Within PBEsol, AlGaB₃N₅ in R3m, rhombohedral (pressurized to 5 GPa) (remark: without LO-TO splitting) is found to have a maximum zone-center phonon frequency (no LO-TO splitting) of 1235 cm^-1. WCoPtNi in P-1 was studied in r2SCAN, where its DOS near EF (about ±0.4 eV) equals 1.108 states/eV per atom and its Γ-point frequency of the computational cell's topmost phonon branch equals 240.3 cm^-1. Al₂InN₃ in P-3m1, trigonal (pressurized to 6 GPa) was studied in WC, where its calculated bandgap equals 2.6 eV. AuPd₃ in I4/mmm, tetragonal (-1.5% biaxial strain parallel to (100)) was studied in EAM (force field), where its strain energy equals 2.840 meV/atom and its average in-plane normal stress (+ tensile, − compressive) equals -2.088 GPa. Within LDA, MgAl2S4 in P-42m is found to have a formation enthalpy of -1.3 eV/atom. Within PET-OMAD-S+D3(BJ) (machine-learned potential), As₂SnSe₅ in P1, triclinic (remark: without LO-TO splitting) is found to have a maximum zone-center phonon frequency (no LO-TO splitting) of 263 cm^-1. Within HISS, CrGe in P2₁3, cubic ((001)-plane biaxial strain: +1.5%, cell clamped out of plane) is found to have a calculated bandgap of 0.0 eV. VCu2 in Cmcm (on the lattice of VAu2) was studied in r2SCAN, where its net magnetization equals 0.0 Bohr magnetons per atom. Within r2SCAN, Co3Ga2Al in P4/mmm is found to have an incompressibility of 202 GPa. Within HSE06, ZnLuLi in P-62m, hexagonal is found to have a softest optical mode frequency at q = 0 (negative if unstable) of 80.89 cm^-1. Al₂In₂PAs₃ in P3m1, trigonal (+2.4% biaxial strain parallel to (10-10)) was studied in PBEsol, where its calculated bandgap equals 0.3 eV. Within HSE06, Sn₂RbCsO₃ in R-3m, rhombohedral (pressurized to 6 GPa) is found to have a calculated bandgap of 1.2 eV. When unstrained MgGeO3 (Pbca) is measured, the static permittivity is 6.8 (polycrystal, microwave dielectric measurement). Within r2SCAN, post-perovskite MgGeO3 in Cmcm (+1.5% uniaxial strain along [010]) is found to have a static dielectric constant κ of 22. Zn₂HgMgS₄ in R3m, rhombohedral (-2.4% biaxial strain parallel to (0001)) was studied in r2SCAN, where its strain energy equals 9.504 meV/atom and its average in-plane normal stress (+ tensile, − compressive) equals -2.976 GPa. Ga₂Zn₂CaN₄ in Cm, monoclinic was studied in PET-OMat-S (machine-learned potential), where its incompressibility equals 119 GPa. Within PBEsol, Zn₃PbSe₂Te₂ in Cm, monoclinic (remark: doubtful) is found to have a harmonic mean of the directional hole effective masses of 0.431 m_0. Within r2SCAN, cubic perovskite MgRbCl₃ (+1% biaxial strain parallel to (110)) is found to have a softest optical mode frequency at q = 0 (negative if unstable) of 67.89 cm^-1, a direction-averaged optical dielectric constant of 2.693 and an isotropically averaged refractive index n(λ → ∞) of 1.641. Within MEAM (force field), NiV₅ in P2/m, monoclinic (+0.5% biaxial strain parallel to (001)) is found to have a strain energy of 0.616 meV/atom and an average in-plane normal stress (+ tensile, − compressive) of 1.475 GPa. GeO in Imm2, orthorhombic (pressurized to 2 GPa) was studied in HSE06, where its calculated bandgap equals 2.8 eV. InRbO₂ in R-3m, rhombohedral was studied in PBEsol, where its calculated lowest direct bandgap equals 2.305 eV. Within r2SCAN, Pt₃Pd₃Ta₄ in Cmmm, orthorhombic is found to have a DOS near EF (about ±0.4 eV) of 0.638 states/eV per atom, a Γ-point frequency of the computational cell's topmost phonon branch of 197.9 cm^-1 and a mixing energy relative to Ta₂Pd₃ and Ta₂Pt₃ in the I4/mmm structure of -10.69 meV/atom. Within HSE06, Th₂HgMgN₄ in Pmm2, orthorhombic is found to have a volume of 16 Å³/atom. Within AM05, CsCl₃ in R-3m, rhombohedral is found to have a calculated lowest direct bandgap of 2.602 eV. CuIrWNb in Pmm2, orthorhombic was studied in PET-OMat-S (machine-learned potential), where its softest optical mode frequency at q = 0 (negative if unstable) equals 80.82 cm^-1. TiAg2Zn in I4/mmm was studied in revTPSS, where its volume equals 16 Å³/atom. Within HSE06, Pt₃Cr in Pm-3m, cubic (in the CrAu₃ lattice) is found to have a calculated bandgap of 0.0 eV. Within PBEsol, TiMoCN in R-3m is found to have a formation enthalpy of -0.8 eV/atom. Within PET-OMat-S (machine-learned potential), B₅PAs₂Sb₂ in Imm2, orthorhombic is found to have a softest optical mode frequency at q = 0 (negative if unstable) of 96.49 cm^-1. Within TASK, ZnTi₂Ge₃ in Amm2, orthorhombic is found to have a DOS near EF (about ±0.2 eV) of 0.440 states/eV per atom. GaVZr in P4/nmm, tetragonal was studied in optB86b-vdW, where its DOS near EF (about ±0.2 eV) equals 0.974 states/eV per atom. Within PBEsol, CoZr₂ in I4/mcm, tetragonal is found to have a softest optical mode frequency at q = 0 (negative if unstable) of 77.43 cm^-1. RbIF in I4/mmm, tetragonal was studied in LDA, where its calculated bandgap equals 1.3 eV.